With r²SCAN, we obtain for tetragonal Ni2RhPdSi2 (P4mm) a nearest-neighbour bond length d(Ni–Si) of 2.30 Å, a nearest-neighbour bond length d(Pd–Si) of 2.37 Å and a nearest-neighbour bond length d(Rh–Si) of 2.37 Å.
Calculations on LTO La2CuO4 with r2SCAN+U yield an average volume per atom of 13.7 Å^3/atom. Measurements on La2CuO4 (Cmce) find a volume of 13.58 Å³/atom (diffraction).